Calculated properties

1. Si$_2$GeO$_6$ (C222, No. 21), at 7.5 gigapascals: PBEsol calculated smallest valence-to-conduction band gap at the same k-point 4.848 eV
2. cubic SnCsBr$_3$ (Pm-3m, No. 221), under uniaxial strain of +1% in the [110] direction: GLLB-SC electron effective mass 0.19 mₑ
3. ordered NaTa$_{0.5}$Nb$_{0.5}$O$_3$ (R-3, No. 148): PBEsol (remark: doubtful) electron effective mass 0.46 mₑ
4. MnPS$_3$ (C2/m, No. 12), biaxially strained by -1.6% in the (001) plane: LDA calculated energy gap 0.78 eV; vs experiment: unstrained MnPS3 (layered MPS3 structure, C2/m): band gap 2.94 eV (5 K, optical)